Simulation summary

When CoPt2Ni5 (Cmmm, #65) is calculated with PET-OMat-S (machine-learned potential) (remark: without LO-TO splitting), the highest optical phonon frequency at Γ is 268 cm⁻¹. We ran r2SCAN on Ta2InSe2S2 (Cc, #9) (Cc ordering, 71% unlike pairs) and found that its calculated electronic band gap is 0.00 eV. We ran r2SCAN on Co8Ag (I4/mmm, #139) (remark: doubtful: it includes the strain energy of another functional's geometry) and found that its formation enthalpy is 0.15 eV atom⁻¹. We ran r2SCAN+D3(BJ) on C4Br2F6Te (C2/c, #15) (pressure: 4.5 GPa) and found that its harmonic average of the effective mass of holes over crystal directions is 1.539 m_0. When YFeNi4 (F-43m, #216) is calculated with r2SCAN+rVV10, the total magnetic moment per atom is 0.77 μB per atom. In the lab, YFeNi4 (P6/mmm) shows a saturation moment per atom of 0.597 μB. We ran PBEsol on FePb (P6/mmm, #191) (120° spin configuration) and found that its calculated electronic band gap is 0.00 eV. When TaW6 (C2/m, #12) is calculated with LDA, the average DOS within approximately ±0.2 eV of the Fermi level is 0.380 states/eV per atom. We ran r2SCAN on SrGeF (R-3m, #166) and found that its electron band mass is 0.09 m_0. We ran HSE06+D3 on Hf2TiS4Se2 (Cm) and found that its cell parameter a is 18.61 Å, its unit-cell edge length b is 3.588 Å, its lattice parameter c is 6.094 Å, its D_calc is 5.641 g/cm³, its nearest-neighbor distance averaged over all atoms is 2.494 Å and its conventional-cell β is 90.21 °. We ran HSE06 on V2PtPdGa2 (P-6m2, #187) (remark: not the ground state; doubtful) and found that its average DOS within approximately ±0.2 eV of the Fermi level is 0.557 states/eV per atom. When TiFe6Ge4Si2 (P6/mmm, #191) is calculated with HSE12s (remark: doubtful: this method may have relaxed the cell to another structure than the given one), the average volume per atom is 14.5 Å³ per atom. We ran HSE06 on K2HgSiTe4 (I-42m, #121) (under uniaxial strain of -0.75% in the [001] direction) and found that its calculated electronic band gap is 1.55 eV. We ran r2SCAN+rVV10 on ThZrTiO6 (Cm, #8) (under uniaxial strain of +1.6% in the [100] direction, other dimensions fixed) and found that its ΔE vs. the undeformed cell is 2.816 meV per atom and its longitudinal stress in uniaxial tension (+) or compression (−) is 3.969 GPa. When C4H5IN2O (P-1) is calculated with HSE06+D3, the average volume per atom is 12.3 Å³ per atom. In experiments on C4H5IN2O (P-1), the volume is 12.42 Å³/atom (296 K, diffraction). We ran MS2 on BaLaFeNbO6 (I-4, #82) and found that its largest atomic spin magnetic moment is 0.078 μB. When Fe5Co2Ni (R3m) (+3.6% biaxial strain in the (0001) plane) is calculated with HSEsol, the total magnetic moment per atom is 2.48 μB per atom. We ran PBEsol+DMFT on MnMo7 (P4/mmm) and found that its max. long-lived d moment (PM state) is 1.457 μB, its largest unscreened (instantaneous) d-shell local moment is 2.463 μB and its quasiparticle mass renormalisation is 1.790. We ran PBEsol on MnAg3 (Pm-3m) (on the lattice of MnPt3) and found that its average DOS within approximately ±0.2 eV of the Fermi level is 0.751 states/eV per atom, its mean Fermi speed is 3.686 10⁵ m/s, its spin polarization near the Fermi level is -61.02 %, its polycrystalline shear modulus in the Voigt-Reuss-Hill approximation is 53.52 GPa, its Young's modulus (Voigt–Reuss–Hill average) is 147.5 GPa and its elastic tensor component C11 is 232.9 GPa. When SrCoSb (P63/mmc, #194) is calculated with r2SCAN (remark: doubtful: the run may have ended in a false, metastable or unconverged electronic or spin state), the formation enthalpy is -0.34 eV atom⁻¹. When Cr4NiGaC2 (P-6m2, #187) (under uniaxial strain of +1.5% in the [11-20] direction) is calculated with r2SCAN, the average volume per atom is 10.6 Å³ per atom. We ran r2SCAN on PdPtSi2 (P4mm, #99) (under uniaxial strain of +1% in the [100] direction, other dimensions fixed) and found that its nearest-neighbor distance averaged over all atoms is 2.434 Å, its min. Si–1NN distance is 2.429 Å and its longest Si bond length in the first coordination shell is 2.556 Å. When Sn3SeTe5 (P3m1, #156) is calculated with mBEEF (remark: doubtful: it includes the strain energy of another functional's geometry), the formation enthalpy is -0.08 eV atom⁻¹. When MnPd5Sb (P4/mmm, #123) is calculated with LDA, the formation enthalpy is -0.26 eV atom⁻¹. When K2CaI4 (I4/mmm, #139) is calculated with HSE06+BSE, the BSE refractive index at 589 nm is 2.017.